First-principles data

According to PET-MAD-S 1.6 (machine-learned potential), ordered Sn0.4Si0.6 (C2/m, #12) has a volume per atom of 25.4 Å3/atom.
According to DFT (PBEsol), In3PAsSb (P3m1, #156) has a volume per atom of 29.1 Å3/atom.
According to PET-OMAD-S (machine-learned potential), rock-salt CaS (Fm-3m) (+1% uniaxial strain along [001]) has a volume per atom of 22.5 Å3/atom. Measurements on unstrained CaS (Fm-3m) find a volume of 23.03 Å³/atom (diffraction).
At the PET-OMat-S (machine-learned potential) level, PdPb2 (I4/mcm) (+3% biaxial strain in the (001) plane) shows a volume per atom of 25.0 Å3/atom. Measurements on unstrained PdPb2 (I4/mcm) find a volume of 22.95 Å³/atom (diffraction).
At the r2SCAN+D3(BJ) level, TiBr4 (C2/c, #15) shows a volume per atom of 29.2 Å3/atom. Experimentally, TiBr4 (Pa-3) has a volume of 35.67 Å³/atom (diffraction).
At the SevenNet-l3i5 (machine-learned potential) level, TiMoC (P3m1, #156) shows a volume per atom of 12.7 Å3/atom.
At the rev-vdW-DF2 level, ordered NaBr0.75Cl0.25 (Pm-3m, #221) (P = 0.5 GPa) shows a volume per atom of 24.6 Å3/atom.
According to PBE+D2, AlN has a volume per atom of 10.6 Å3/atom. In experiments on AlN (P63mc), the volume is 10.43 Å³/atom (diffraction).
According to DFT (PBEsol), ordered InGa0.5Al0.5O3 (P-6m2, #187) (ε_biax = -1% in the (0001) plane) has a volume per atom of 11.3 Å3/atom.
At the DFT (PBEsol) level, ordered Hf0.75Zr0.25O2 (Amm2, #38) (under uniaxial strain of +3% in the [001] direction) shows a volume per atom of 11.1 Å3/atom.
According to DFT (PBE), TiAl3C3 (P63/mmc, #194) (ε_biax = -2% in the (0001) plane) has a volume per atom of 10.8 Å3/atom.
At the PBE+D3(BJ) level, CuAlBr4 (Cmmm) shows a volume per atom of 24.6 Å3/atom. Experiment gives CuAlBr4 (P-42c) a volume of 29.04 Å³/atom (293 K, diffraction).
At the PET-OMAD-S (machine-learned potential) level, TiMoN (Imma, #74) (under uniaxial strain of -0.5% in the [010] direction) shows a volume per atom of 11.7 Å3/atom.
According to PET-OMat-S (machine-learned potential), YSc2AlN4 (I-4m2) (-0.75% biaxial strain in the (001) plane) has a volume per atom of 11.7 Å3/atom.
According to DFT (PBE), TiNbGe2Si2 (C2, #5) has a volume per atom of 15.4 Å3/atom.
At the WC level, SnSi3O8 (C2/m) (-0.5% biaxial strain in the (100) plane) shows a volume per atom of 8.9 Å3/atom.
At the MACE-MPA-0 (machine-learned potential) level, HfZr2NbO8 (P-4m2, #115) (ε_biax = -1% in the (110) plane) shows a volume per atom of 11.2 Å3/atom.
According to DFT (PBEsol), B2 AlRu (Pm-3m, #221) has a volume per atom of 13.2 Å3/atom. Experiment gives AlRu (Pm-3m) a volume of 13.39 Å³/atom (diffraction).
According to PBE+D3, LiGaO2 (P4/mmm, #123) (under uniaxial strain of +1.6% in the [001] direction) (remark: doubtful) has a volume per atom of 8.5 Å3/atom. In the lab, unstrained LiGaO2 (Pna21) shows a volume of 10.75 Å³/atom (diffraction).
According to SevenNet-0 (machine-learned potential), AuGaSn2O6 (R3, #146) has a volume per atom of 12.5 Å3/atom.
According to MACE-MPA-0 (machine-learned potential), V3Fe3Co2 (P-4m2, #115) (ε_biax = +0.5% in the (001) plane) has a volume per atom of 12.0 Å3/atom.
According to r2SCAN meta-GGA, KScZr2O6 (Amm2, #38) has a volume per atom of 14.1 Å3/atom.
According to DFT (PBEsol), CaF2-type Si2Ni has a volume per atom of 13.1 Å3/atom. Experiment gives Si2Ni (Fm-3m) a volume of 13.17 Å³/atom (diffraction).
According to DFT (PBEsol), HfZr2O6 (P-3m1, #164) has a volume per atom of 10.8 Å3/atom.
At the r2SCAN meta-GGA level, CoZrP2 (P4/nmm) shows a volume per atom of 14.3 Å3/atom.
According to DFT (PBEsol), violarite (FeNi2S4) has a volume per atom of 14.1 Å3/atom. As measured, it has a volume of 15.14 Å³/atom (diffraction).
At the DFT (PBEsol) level, cubic BAs (ε_biax = -1.6% in the (001) plane) shows a volume per atom of 13.3 Å3/atom. When unstrained BAs (F-43m) is measured, the volume is 13.63 Å³/atom (diffraction).
According to SevenNet-l3i5 (machine-learned potential), SrAg2 (Imma, #74) (ε_biax = +3% in the (001) plane) has a volume per atom of 27.3 Å3/atom. Experimentally, unstrained SrAg2 (Imma) has a volume of 25.57 Å³/atom (diffraction).
At the GFN1-xTB (tight binding) level, ordered Ge0.25Si0.75 (Cm, #8) shows a volume per atom of 22.5 Å3/atom.
According to DFT-LDA, Cs2ZnSeSO6 (R-3m) (+1% biaxial strain in the (0001) plane) has a volume per atom of 15.9 Å3/atom.
At the PBE+D3 level, cubic LaAlO3 (under uniaxial strain of -2% in the [001] direction) shows a volume per atom of 10.9 Å3/atom. When unstrained LaAlO3 (Pm-3m) is measured, the volume is 11.08 Å³/atom (diffraction).
At the r2SCAN meta-GGA level, Ta2MoC3 (C2/m) (-0.75% uniaxial strain along [001]) shows a volume per atom of 10.9 Å3/atom.